Simulation summary

formula; space group; case; method; remark; result; experiment
ZnIn2SeS3; P1, #1; -; r2SCAN; -; "ρ 4.46 g/cc; energy above the convex hull of competing phases 12 meV atom⁻¹; cohesive energy per atom 3.32 eV/atom"; -
β-Ga2O3; C2/m, #12; -; ensemble Monte Carlo (on r2SCAN's valleys corrected by HSE06); -; "drop in electron drift velocity from its peak to its value at twice the peak field 33 %; electron vd,max 2.65 10⁷ cm/s; field E at which electron vd reaches 90% of v_max 330 kV/cm; electron drift mobility in the field direction from Monte Carlo simulation 270 cm2/V·s; electric field at peak electron drift velocity 430 kV/cm; mean electron energy ⟨E⟩ (F = 20 kV/cm) 0.042 eV"; -
HgIn4Te2Se; P2/m, #10; -; HSEsol; -; "ρ 7.63 g/cc; energy above the convex hull of competing phases 77 meV atom⁻¹"; -
CsAu3Te3; Pm-3n; -; r2SCAN+rVV10; -; total magnetic moment per atom 0.00 μ_B/atom; -
Mg3TeSe2; Cc, #9; -; Boltzmann equation in r2SCAN+rVV10; -; "relative coherence contribution to the lattice thermal conductivity at room temperature (dispersion-corrected r2SCAN) 1.19 %; κL,max/κL,min at room temperature (r2SCAN, BTE) 1.17; lattice thermal conductivity along the least conductive direction at room temperature (BTE, r2SCAN) 8.75 W/(m·K); mean phonon Γ/ω (r2SCAN+vdW, 300 K) 0.7 %; Tr(κL)/3 at room temperature from DFT (r2SCAN) and the Boltzmann transport equation 9.67 W/(m·K)"; -
Sc6GeS5; C2/m; -; r2SCAN; -; "rigidity modulus 62 GPa; Young's modulus 154 GPa"; -
La2GeCl2; R-3m, #166; -; r2SCAN+rVV10; -; total magnetic moment per atom 0.00 μ_B/atom; -
Sc2S3; Fddd, #70; gap: G0W0, wavelength: 589, thickness: 500; r2SCAN with independent particles and G0W0's gap, at long wavelengths; -; "n(0) (IPA) 2.52; static birefringence Δn (IPA) 0.013"; -
NaRh6As4(10-11) surface; P-6m2, #187; -; r2SCAN; -; specific surface energy 1.30 J/m^2; -
Cu8Si; I4/mmm, #139; -; r2SCAN; -; volume 11.5 Å³/atom; -
La2ZrO5; Pnma, #62; -; HSE06; without LO-TO splitting; highest-frequency Γ mode without LO–TO splitting 747 1/cm; -
L12 VPt3(211) surface; -; -; r2SCAN; -; specific surface energy 2.26 J/m^2; -
Ca7LaN3; P3m1, #156; -; r2SCAN; -; "intermediate principal plasma energy normalized to the largest 1; flat-surface absorptance averaged over the solar spectrum 63 %; daylight transmittance at a film thickness of 10 nm 68 %; negative of the ratio of the real to the imaginary part of the permittivity at 633 nm 0.00; power reflection coefficient at 633 nm 30 %; absolute reflectance anisotropy between polarizations at 633 nm 4 points"; -
half-Heusler ScNiSb; -; -; strained cells' levels (r2SCAN, without spin-orbit coupling); -; hole deformation potential Ξh 2.3 eV; -
Cu2GeSe4(213) surface; I-42m, #121; -; r2SCAN+rVV10; -; specific surface energy 0.57 J/m^2; -
CaHf2Ir3; P4/mmm, #123; -; r2SCAN; -; formation energy per atom -0.87 eV/atom; -
V8O15; P-1; -; r2SCAN+U; -; formation energy per atom -2.48 eV/atom; formation enthalpy -5490 kJ/mol (powder, 298.15 K, combustion calorimetry)
RuSn4(111) surface; Ccce, #68; -; PBEsol; -; specific surface energy 0.77 J/m^2; -
CaSc4O6; Cmcm, #63; -; r2SCAN, with independent particles; -; "extinction coefficient k of the film at 193 nm 0.62; n_film(193 nm) 2.44; thickness giving an optical density (OD) of 3 at a wavelength of 193 nm 167 nm"; -
MnCo3; Pmmn, #59; -; G₀W₀@PBEsol; -; "G0W0/PBEsol hot-electron lifetime at 2 eV 2.9 fs; electron inelastic mean free path at 2 eV (G0W0 on top of PBEsol) 0.7 nm; electron inelastic mean free path at 5 eV (G0W0 on top of PBEsol) 1.0 nm; PBEsol+G0W0 quasiparticle lifetime of holes 2 eV below the Fermi level 2.0 fs; hole inelastic mean free path at 2 eV (G0W0 on top of PBEsol) 0.3 nm; IMFP of majority-spin electrons relative to minority-spin electrons at 2 eV (single-shot GW, PBEsol orbitals) 27.2"; -
PrZn2P2; P-3m1, #164; -; r2SCAN; -; formation energy per atom -0.82 eV/atom; -
Sr3SiO; Pnma, #62; -; HSE06; -; theoretical energy band gap 0.70 eV; optical gap 0.84 eV (from a Tauc plot for a direct gap, at room temperature, by diffuse reflectance, on a pressed powder)
La2WN3; Immm, #71; -; Boltzmann equation in r2SCAN; -; "fractional contribution of intermode tunnelling to κph at room temperature from the phonon Boltzmann equation in r2SCAN 3.49 %; mean relative spectral width of the phonon modes at room temperature from Boltzmann transport theory at the r²SCAN level 3.37 %"; -
Ga2Si2O7(100) surface; P2_1/c, #14; -; r2SCAN+rVV10; -; IP 8.46 eV; -